{"formula": "WZnAl2", "sg": "I-4m2, tetragonal", "xc": "DFT (LDA)", "calculated VBM–CBM gap [eV]": 0.00}
{"formula": "C10HgMn2O10", "sg": "P-1, triclinic", "case": "+4.5% biaxial strain in the (010) plane, other dimensions held", "xc": "optB86b-vdW+U", "calculated VBM–CBM gap [eV]": 2.81}
{"formula": "VMo7", "sg": "P4/mmm, tetragonal", "xc": "SCAN", "calculated VBM–CBM gap [eV]": 0.00}
{"formula": "Fe2Co7Pt3", "sg": "Cm, monoclinic", "case": "-1% biaxial strain in the (001) plane", "xc": "DFT-HSE06", "calculated VBM–CBM gap [eV]": 0.00}
{"formula": "hexagonal InGaO3", "sg": "P63/mmc, hexagonal", "case": "+2.25% shear strain between [1-100] and [0001]", "xc": "M06-HF", "calculated VBM–CBM gap [eV]": 11.34, "observed": "unstrained InGaO3 (β-Ga2O3 type, C2/m): band gap = 3.3 eV (approximate)"}
{"formula": "K2NaLaF6", "sg": "I4/m, tetragonal", "xc": "BLYP+D3", "calculated VBM–CBM gap [eV]": 6.21}
{"formula": "Na3Ag3As2", "sg": "R-3m, rhombohedral", "xc": "PBE0@PBE", "calculated VBM–CBM gap [eV]": 1.42}
{"formula": "HgSnSeTe", "sg": "Amm2, orthorhombic", "xc": "vdW-DF3-opt2", "calculated VBM–CBM gap [eV]": 0.00}
{"formula": "LiAlSe2 (lithium aluminum selenide)", "sg": "I-42d, tetragonal", "case": "on the lattice of LiGaSe2", "xc": "DFT (LDA)", "calculated VBM–CBM gap [eV]": 2.85, "observed": "unstrained LiAlSe2 (Pna21): band gap = 3.6 eV (powder, optical band gap)"}
{"formula": "Sn3SeS3Te2", "sg": "P3m1, trigonal", "xc": "rev-vdW-DF2", "calculated VBM–CBM gap [eV]": 0.00}
{"formula": "TaW3Ir2", "sg": "Cmmm", "xc": "optPBE-vdW", "calculated VBM–CBM gap [eV]": 0.00}
{"formula": "HfAlS2", "sg": "R-3m, rhombohedral", "case": "on the lattice of HfInS2", "xc": "DFT-HSE06", "calculated VBM–CBM gap [eV]": 0.00}
{"formula": "UAuCu4", "sg": "F-43m, cubic", "xc": "DFT-HSE06", "calculated VBM–CBM gap [eV]": 0.00, "observed": "band gap = 0 eV (AuBe5 type, a metal, no gap)"}
{"formula": "Ta2Sn", "sg": "P63/mmc, hexagonal", "xc": "DFT-PBEsol", "calculated VBM–CBM gap [eV]": 0.00}
{"formula": "Ga5Al2As3Sb4", "sg": "R3m, rhombohedral", "case": "on the lattice of Ga5Al2P3Sb4", "xc": "LAK", "calculated VBM–CBM gap [eV]": 0.19}
{"formula": "Mn4GeTe5", "sg": "R-3m, rhombohedral", "xc": "r2SCAN+rVV10", "remark": "not the ground state", "calculated VBM–CBM gap [eV]": 0.00}
{"formula": "MgHg2ZnTe4", "sg": "R3m, rhombohedral", "xc": "DFT-r2SCAN", "calculated VBM–CBM gap [eV]": 0.38}
{"formula": "GaSiP", "sg": "R3m, rhombohedral", "xc": "optB88-vdW", "calculated VBM–CBM gap [eV]": 1.15}
{"formula": "LiAgSc2Se4", "sg": "I-4", "xc": "HISS", "calculated VBM–CBM gap [eV]": 3.16}
{"formula": "ZnInAsTe", "sg": "R3m", "xc": "DFT-HSE06", "calculated VBM–CBM gap [eV]": 0.96}
{"formula": "TlGaSeTe", "sg": "P-6m2, hexagonal", "case": "-3% biaxial strain in the (0001) plane", "xc": "PBEsol+D3", "calculated VBM–CBM gap [eV]": 0.00}
{"formula": "Sr2SnPtO6", "sg": "Fm-3m, cubic", "xc": "DFT-PBEsol", "calculated VBM–CBM gap [eV]": 0.00}
{"formula": "SbN9", "sg": "R-3, rhombohedral", "case": "at 2 GPa", "xc": "HSE06+D3", "calculated VBM–CBM gap [eV]": 3.60}
{"formula": "tetragonal strontium ferromolybdate", "sg": "I4/m, tetragonal", "xc": "WC", "calculated VBM–CBM gap [eV]": 0.00, "observed": "band gap = 0 eV (tetragonal double perovskite, metallic, no gap)"}
{"formula": "SO3", "sg": "P-421c", "case": "at 1 GPa", "xc": "r2SCAN+D3(BJ)", "calculated VBM–CBM gap [eV]": 6.25}
{"formula": "LaMn2SiN", "sg": "Cmcm, orthorhombic", "case": "+1.5% uniaxial strain along [100]", "xc": "DFT-r2SCAN", "remark": "doubtful: the gap is so narrow that the bands may be crossed or inverted", "calculated VBM–CBM gap [eV]": 0.08}
{"formula": "Hf2CoCu3Al2", "sg": "P3m1, trigonal", "xc": "r2SCAN+rVV10", "calculated VBM–CBM gap [eV]": 0.00}
{"formula": "Al2B5N4As3", "sg": "Imm2, orthorhombic", "xc": "DFT-PBEsol", "calculated VBM–CBM gap [eV]": 0.00}
{"formula": "Nb4Al", "sg": "Fmmm, orthorhombic", "xc": "revTPSS", "calculated VBM–CBM gap [eV]": 0.00}
{"formula": "SnSbSe", "sg": "Pnna, orthorhombic", "xc": "DFT-HSE06", "calculated VBM–CBM gap [eV]": 1.54}
{"formula": "SrLaInO4", "sg": "I4mm, tetragonal", "xc": "GW (G0W0@r2SCAN)", "calculated VBM–CBM gap [eV]": 4.53}
{"formula": "TiMoTaO6", "sg": "P-31c, trigonal", "xc": "DFT-HSE06", "calculated VBM–CBM gap [eV]": 1.64}